DFT results

SnCsTeF in #99 was studied in HSE06, where its theoretical band gap equals 0.69 eV. the rubidium copper magnesium telluride RbCuMg3Te4 in #6 was studied in HSEsol, where its theoretical band gap equals 2.47 eV. Within HSE06, the zinc tungsten nitride Zn3WN4 in #215 is found to have a theoretical band gap of 3.14 eV. Measurements on Zn3WN4 (Pmn21) find a band gap of 4.0 eV (powder, diffuse reflectance). Within HSE06, AgInSe2O8 in #12 is found to have a theoretical band gap of 2.81 eV. Mg2Bi4NaO4F9 in #36 was studied in HSE06, where its theoretical band gap equals 4.50 eV. Within HSE06, K3TaNb2O12B2 in #8 is found to have a theoretical band gap of 3.86 eV. KBaBi in F-43m was studied in DD-r²SCANH with spin-orbit coupling, where its theoretical band gap equals 1.29 eV. Within r2SCAN, Sn6GeO8 in F-43m is found to have a theoretical band gap of 1.83 eV. SnMg6Ca3GeSi3 in #173 was studied in HSE06, where its theoretical band gap equals 0.39 eV. Within HSE06, the yttrium ruthenium tungsten oxide YRuWO6 in #33 is found to have a theoretical band gap of 1.57 eV. the platinum hafnium sulfide PtHfS4 in #10 was studied in r²SCAN+rVV10, where its theoretical band gap equals 0.97 eV. the yttrium niobium nitride YNbN2 in #160 was studied in r2SCAN, where its theoretical band gap equals 0.19 eV. Pa3Ir3Sb4 in I-43d was studied in HSE06, where its theoretical band gap equals 0.97 eV. Ir2BiSbSe2 in #4 was studied in r2SCAN, where its theoretical band gap equals 0.94 eV. the magnesium gallium aluminum oxide MgGaAlO4 in #74 was studied in r2SCAN, where its theoretical band gap equals 4.18 eV. Within r2SCAN, the samarium titanium oxide Sm4Ti3O12 in #148 (remark: 4f levels left out) is found to have a theoretical band gap of 3.37 eV. calcite-type FeBO3 in R-3c was studied in HSE06, where its theoretical band gap equals 3.67 eV. ordered W0.5Mo0.5S2 in #59 was studied in r²SCAN+rVV10, where its theoretical band gap equals 1.07 eV. In the lab, W0.5Mo0.5S2 (alloy, P63/mmc) shows a band gap of 1.4 eV (photoluminescence at ambient conditions). the potassium thallium selenide KTlSe in #57 was studied in r²SCAN+rVV10, where its theoretical band gap equals 1.04 eV. Within r²SCAN+rVV10, ordered Mg2.75Hg0.25As2 in #5 is found to have a theoretical band gap of 1.43 eV. Within r²SCAN+rVV10, Ca2O2F2 in #164 is found to have a theoretical band gap of 3.96 eV. the magnesium nitride Mg3N2 in #167 was studied in HSE06, where its theoretical band gap equals 2.31 eV. Experimentally, Mg3N2 (Ia-3) has a band gap of 2.8 eV. Within HSE06, Sb2Se2S in P63mc is found to have a theoretical band gap of 0.33 eV. In experiments on Sb2Se2S (alloy, Pnma), the band gap is 1.25 eV (nanostructure, optical absorption). Mg3GeSbN5 in #4 was studied in HSE06, where its theoretical band gap equals 2.77 eV.